| crystal | symmetry | system | expt. | theory | remark | result |
|---|---|---|---|---|---|---|
| ZnMn2C | #194 | neutral manganese vacancy (V_Mn), 32 atoms per supercell, pure elements as reference | - | r2SCAN | - | E_f 2.48 eV |
| Pt | #139 | (110) surface, d_slab = 16.6 Å | Pt (Fm-3m): work function = 5.4 eV ((110) face) | r2SCAN | - | E_vac − E_F 5.61 eV |
| VTa2NbC4 | R-3m | (11-20) surface, 4.6 Å film | - | HSE12 | doubtful: it includes the strain energy of another functional's geometry | surface energy σ 3.65 J/m^2 |
| Mg3IrCu2 | P-3m1 | (10-10) surface, 7.6 Å film | - | rev-vdW-DF2 | doubtful: it includes the strain energy of another functional's geometry | surface energy σ 1.44 J/m^2 |
| Mg2Ta4Se3S5 | Pm | - | - | PET-MAD-S 1.6+D3(BJ) (machine-learned potential) | - | formation energy -1.31 eV/atom |
| Y6SbTe3S2 | #12 | (010) surface, d_slab = 12.3 Å | - | HISS | - | computed band gap E_g 0.00 eV |
| InIr2Nb2 | #127 | - | - | PBEsol | - | K_0 217 GPa |
| NpLi3NaO5 | #8 | - | - | HISS | - | computed band gap E_g 4.92 eV |
| PtNbSi | #62 | (001) surface, d_slab = 14.7 Å | - | PBEsol | - | E_vac − E_F 4.55 eV |
| IrGe4 | #152 | tin atom occupying an iridium lattice site (Sn_Ir), 1 out of 6 | - | SevenNet-0 (machine-learned potential) | - | ΔE_sub 2.24 eV |
| Al7Cu | #1 | neutral copper antisite on the aluminum site (Cu_Al) (next to 12 Al), calculated in a cell of 32 atoms | - | PBEsol | - | average DOS within approximately ±0.4 eV of the Fermi level 0.347 states/eV per atom |
| CuYBC | #129 | (100) surface, d_slab = 8.9 Å | - | HSE06 | doubtful: it includes the strain energy of another functional's geometry | surface energy σ 2.02 J/m^2 |
| SnCuPd2 | #123 | neutral copper vacancy (V_Cu), calculated in a cell of 32 atoms | - | r²SCAN+SOC | - | average DOS within approximately ±0.4 eV of the Fermi level 0.358 states/eV per atom |
| Hf5ZrC2P2 | Amm2 | - | - | PBEsol | - | average DOS within approximately ±0.4 eV of the Fermi level 0.374 states/eV per atom; mixing enthalpy with respect to Cmcm Zr3CP and Cmcm Hf3CP 5.576 meV per atom |
| tetragonal AlPt3 | #127 | - | - | r2SCAN | - | average DOS within approximately ±0.4 eV of the Fermi level 0.514 states/eV per atom |
| Ba2Se3 | #36 | (010) surface, d_slab = 8.8 Å | - | PBEsol | - | surface energy σ 0.26 J/m^2 |
| CoFe4Zr5 | #123 | - | - | EAM (force field) | - | cell volume per atom 15.7 Å³ per atom |
| ZnCo2V2 | #127 | neutral vanadium antisite on the zinc site, 30 atoms per supercell, pure elements as reference | - | PET-OMat-S (machine-learned potential) | - | E_f 0.66 eV |
| HfPt2S3Se3 | P3m1 | neutral S-on-Pt antisite (next to 6 S), 36-atom cell, from the pure elements | - | PET-MAD-S 1.6 (machine-learned potential) | doubtful: it includes the strain energy of another functional's geometry | E_f 3.20 eV |
| V2Ti4C3N3 | #156 | - | - | r²SCAN+rVV10 | - | formation energy -1.38 eV/atom |
| Al5Fe2Ti | #139 | (100) surface, d_slab = 3.9 Å | - | PBEsol+DMFT | - | long-time d-shell moment in the paramagnet (maximum over sites) 2.040 μ_B; maximum instantaneous local moment of a d shell 2.416 μ_B |
| Ba3Fe2InO9 | P-3m1 | Ga substituting for Fe, 1 in 4 | - | PBEsol | - | average DOS within approximately ±0.4 eV of the Fermi level 0.349 states/eV per atom; spin polarisation of the electronic states near the Fermi level -8.16 %; total magnetic moment per cell 9.305 μ_B; largest local spin magnetic moment μ_spin 2.339 μ_B |
| Al9Hf2Sc | #123 | - | - | PBEsol | - | average DOS within approximately ±0.4 eV of the Fermi level 0.376 states/eV per atom |
| Ni10CoFe | #12 | - | - | PBEsol | doubtful: two programs disagree under PBEsol | formation energy -0.03 eV/atom |
| scheelite NbLaO4 | - | (101) surface, d_slab = 4.9 Å | bulk NbLaO4 (monoclinic fergusonite, C2/c): band gap = 4.35 eV (powder, UV-vis diffuse reflectance) | HSE12s | - | computed minimum direct band gap 5.968 eV |
| AlGaBaTe4 | #125 | - | - | HSE06 | - | computed minimum direct band gap 1.762 eV |
| AlSc5YN7 | #8 | - | - | HSE06 | - | computed width of the largest electronic gap close to E_F 1.185 eV; computed energy of the lowest unoccupied state relative to the highest occupied state 1.185 eV |
| LaLi3As2 | - | (10-10)-oriented slab, thickness t ≈ 11 Å | - | HSEsol | - | computed band gap E_g 0.68 eV |
| Li2BrI | I-42d | (110) surface, 4.3 Å film | - | r2SCAN | - | surface energy σ 0.16 J/m^2 |
| BiSnAu2 | #59 | (100) surface, d_slab = 4.4 Å | - | HISS+SOC | - | average DOS within approximately ±0.2 eV of the Fermi level 0.464 states/eV per atom |
| Al2Cu2Se3Te | #5 | - | - | PBEsol | doubtful | mean clamped-ion dielectric constant 8.958; directionally averaged long-wavelength refractive index 2.993 |
| NiIr9Fe2 | #123 | palladium atom occupying a nickel lattice site (Pd_Ni), 1 out of 4 | - | mBEEF | - | average DOS within approximately ±0.4 eV of the Fermi level 1.080 states/eV per atom; spin polarisation of the electronic states near the Fermi level 19.43 %; largest local spin magnetic moment μ_spin 3.142 μ_B |